Calculated properties

Formula & Space group & lab value & Theory & Result \\
\hline
manganese dioxide & Pnnm & MnO2 (P42/mnm): band gap 0.26 eV (powder) & r2SCAN+U & computed band gap 1.90 eV \\
Pb₄CuV₃O₁₂ & P3̄ & - & HSE06 & volume 16.3 Å³/atom \\